First-principles data

HISS run on NbZnGa (P4/nmm), (001) facet, 13.6 Å slab (remark: doubtful) finished: electron work function = 4.3 eV
r²SCAN run on Fe3Ge2 (R-3m), (10-11) surface, 16.7 Å film (remark: doubtful) finished: E_surf = 1.4 J/m²
r²SCAN run on AlB2-type ScB₂, N_B defect, 1 in every 16 substituted finished: ΔE_sub = 0.7 eV
r²SCAN run on AuNbS₃ (Cmcm), Hᵢ⁰ defect, simulation box of 30 atoms finished: max. displacement of host atoms = 0.121 angstrom
HISS run on RhTeCl, isolated sheet finished: electron affinity (EA) = 4.1 eV
HSE06 run on RbK2H2F (I4/mmm), (110) surface, 8.4 Å film finished: calculated band gap Eg = 3.7 eV
PBEsol run on LiSr₃TaO₆ (R3̄c), V_Ta⁰ defect, 44-atom supercell, elemental reference states finished: defect formation enthalpy ΔHf = 16.9 eV
HSE06 run on Pt₄Cu (I4/m), (110) facet, 12.9 Å slab (remark: doubtful: it includes the strain energy of another functional's geometry) finished: E_surf = 2.3 J/m²
HSE06 run on Ag₃In (P6₃/mmc), (101̄0) facet, 10.2 Å slab (remark: doubtful) finished: mean density of states in a window of roughly ±0.2 eV centred on EF = 0.260 states/eV per atom
PBEsol run on Tl₃SeF (P2₁/m), (010) facet, 8.5 Å slab finished: calculated band gap Eg = 1.6 eV
PBEsol run on Sc₃RuAg₂ (P4/mmm) finished: formation enthalpy = -0.4 eV/atom
HSE06 run on RbKAuSb (P2₁/m), V_K⁰ defect, simulation box of 32 atoms (remark: doubtful: the result may have an error that comes from the set-up or the analysis) finished: maximum spin magnetic moment on a single atom = 0.134 Bohr magnetons
PBEsol run on Ag₄AuSnBiSb (I2₁2₁2₁) (remark: doubtful: the cell and its end members may not have kept one structure) finished: Ag₄AuSnSb₂–Ag₄AuSnBi₂ mixing energy (P4̄m2 endmembers as reference) = 0.947 meV atom⁻¹
LDA run on Ba₃Ag₄Sn₂ (C2/m) (remark: doubtful: it includes the strain energy of another functional's geometry) finished: formation enthalpy = -0.4 eV/atom
r2SCAN+rVV10 run on ScCo₄Zn (F4̄3m), Co_Zn⁰ defect, 24-atom supercell, elemental reference states (remark: doubtful: it includes the strain energy of another functional's geometry) finished: defect formation enthalpy ΔHf = 0.5 eV
r2SCAN+SOC run on 2H-GaP, Br_P defect, 1 in every 18 substituted finished: calculated maximum bandgap in the neighbourhood of the Fermi energy = 1.327 eV, calculated energy gap between occupied and unoccupied states = 0.000 eV; vs expt.: GaP (P63mc): band gap 2.19 eV (nanostructure, film, 10 K, photoluminescence excitation)
HSE06 run on clinopyroxene CoGeO₃, (001) facet, 7.4 Å slab finished: E_surf = 1.3 J/m²
PBEsol run on Y₂PdGa (P4/mmm), (110) facet, 9.9 Å slab finished: E_surf = 1.2 J/m²
HISS+SOC run on K₂PdS₂ (Cmc2₁), (010) facet, 11.5 Å slab finished: electron affinity (EA) = 2.2 eV
DD-RSH-CAM run on AgAlTe₂ (I4̄2d) finished: calculated maximum bandgap in the neighbourhood of the Fermi energy = 2.340 eV, calculated energy gap between occupied and unoccupied states = 2.340 eV; vs expt.: band gap 2.2 eV (chalcopyrite)
MACE-MPA-0 (machine-learned potential) run on OsSi (Pm3̄m), Ru_Os defect, 1 in every 16 substituted finished: ΔE_sub = -0.6 eV
r2SCAN+D4 run on ordered Sb₂S₀.₅Te₂.₅ (Cm) (remark: doubtful: the gap is so narrow that the bands may be inverted) finished: average electron effective mass = 0.17 m_e
BLYP+U run on Na4NpO5 (I4/m) finished: maximum spin magnetic moment on a single atom = 1.272 Bohr magnetons
rev-vdW-DF2 run on ZrW₂MoSe₅S₃ (Pm) finished: V/N = 21 A^3/atom
r²SCAN run on LaNiRuGe₂ (I4̄m2), La_Ru⁰ defect, simulation box of 25 atoms finished: mean radial displacement of the defect's first coordination shell (positive outward) = 0.338 angstrom, max. displacement of host atoms = 0.373 angstrom
r²SCAN run on Sb₄Te₃ (R3̄m), Ge_Sb defect (6-fold site), 1 in every 28 substituted finished: calculated energy gap between occupied and unoccupied states = 0.000 eV
PBEsol+SOC run on LaRuFeP2 (I-4m2) finished: calculated band gap Eg = 0.0 eV
PBEsol run on CuAlSSe (Cc), (010) facet, 7.6 Å slab finished: ionization potential (IP) = 5.5 eV
HSE06 run on MoRh₃Zn₂ (P4/mmm), (101) facet, 10.9 Å slab finished: electron work function = 4.1 eV
vdW-DF-cx run on Y₃CoTe (P2₁/m), (010) facet, 3.9 Å slab finished: electron work function = 1.9 eV
optB88-vdW run on Cd₂ZnSeTe₂ (I4̄m2) finished: calculated direct band gap = 0.441 eV
HISS run on MgCd₂O₃ (Cc), (010) facet, 10.4 Å slab finished: ionization potential (IP) = 6.9 eV